Computed values

orthorhombic Ag₅PO₄F₂ (space group Amm2), -1.5% uniaxial deformation along [100] / r²SCAN / volume 13.8 Å³/atom
Ta3PdIr2 (space group P4/mmm) / r²SCAN / volume 15.9 Å³/atom
rhombohedral strontium zincate (SrZnO₂) (space group R3̄m), under biaxial strain of +2% in the (101̄0) plane / MACE-MPA-0 (machine-learned potential) / volume 19.8 Å³/atom; vs observed: unstrained SrZnO2 (Pnma): volume 13.90 Å³/atom (diffraction)
CrMnPt6 (space group P4/mmm) / rMS-RPBEl / volume 14.6 Å³/atom